At the r²SCAN+rVV10 level, PbCl2-type BaBrCl (space group Pnma) shows an E_f of -2.75 eV per atom.

According to r2SCAN, Y27NiB53 (space group P-6m2) has an E_f of -0.61 eV per atom.

At the PBEsol level, HoNiSb2 (space group P4/nmm) shows an E_f of -0.72 eV per atom.

At the r2SCAN level, ZnRuO4 (space group I-4) shows an E_f of -0.97 eV per atom.

According to HSE06, Sr16ZrSn15O48 (space group I4/m) has an E_f of -2.34 eV per atom.

At the r²SCAN+rVV10 level, CdSbAs (space group P3m1) shows an E_f of 0.05 eV per atom.

At the LDA level, CdAlAsSe (space group R3m) shows an E_f of -0.51 eV per atom.

At the r2SCAN level, Na2GeTeO6 (space group P-31c) shows an E_f of -1.69 eV per atom.

At the r2SCAN level, Ti6Ge5 (space group Ibam) shows an E_f of -0.71 eV per atom. When it is measured, the formation enthalpy is -772 kJ/mol (give or take 0.052, by the third law with an estimated entropy, at 298 K, by Knudsen effusion mass spectrometry).

According to r2SCAN, Sc3IrAl3Si2 (space group P-62m) has an E_f of -0.93 eV per atom.

According to r²SCAN+rVV10, InZr2Te4 (space group P2/m) has an E_f of -0.86 eV per atom.

According to r²SCAN+rVV10, Bi7TiSb24Se48 (space group Cm) has an E_f of -0.32 eV per atom.

At the r2SCAN level, perovskite LuGaO3 shows an E_f of -2.97 eV per atom.

According to r2SCAN, PrPdPb (space group P-62m) has an E_f of -0.81 eV per atom.

At the PBEsol level, SrNi4Sn2 (space group I4/mcm) shows an E_f of -0.34 eV per atom.

At the r²SCAN+D4 level, Sb8Te9 (space group R-3m) shows an E_f of -0.11 eV per atom.

According to r2SCAN, tetragonal Ba2YTaO6 has an E_f of -3.48 eV per atom.

At the r2SCAN level, KBiTe2 (space group R-3m) shows an E_f of -0.74 eV per atom.

At the r2SCAN level, Ca3GeH2 (space group Cmcm) shows an E_f of -0.68 eV per atom.

According to r²SCAN0, ordered Sc2Sn0.25Si1.75O7 (space group P1) (NSP calculation) has an E_f of -3.42 eV per atom.

At the r²SCAN+rVV10 level, Mg2SnSiAs4 (space group I-4) shows an E_f of -0.40 eV per atom.

According to r²SCANh, Al16Ti7NbO40 (space group Fmm2) has an E_f of -3.29 eV per atom.

According to r²SCAN+rVV10, Ga5As3Te3 (space group Pmm2) has an E_f of -0.39 eV per atom.

At the r2SCAN level, IrPt5 (space group C2/m) shows an E_f of 0.04 eV per atom.

At the r2SCAN level, Ca2NiGe2 (space group C2/m) shows an E_f of -0.64 eV per atom.

At the r2SCAN level, SrMgH4 (space group Cmc21) shows an E_f of -0.49 eV per atom.

According to r2SCAN, LiSr2O2Cl (space group R-3m) has an E_f of -2.62 eV per atom.

At the r2SCAN level, ScNbN2 (space group Pnma) shows an E_f of -1.63 eV per atom.

According to PBEsol, Li4TaO5 (space group I4/m) has an E_f of -2.24 eV per atom.

At the r²SCAN+rVV10 level, Sc4AuGa3 (space group P4/mmm) shows an E_f of -0.70 eV per atom.

At the r2SCAN level, YCu (space group Pm-3m) shows an E_f of -0.22 eV per atom. As measured, it has a formation enthalpy of -39 kJ/mol.

According to r2SCAN, PdSnS (space group P213) has an E_f of -0.54 eV per atom.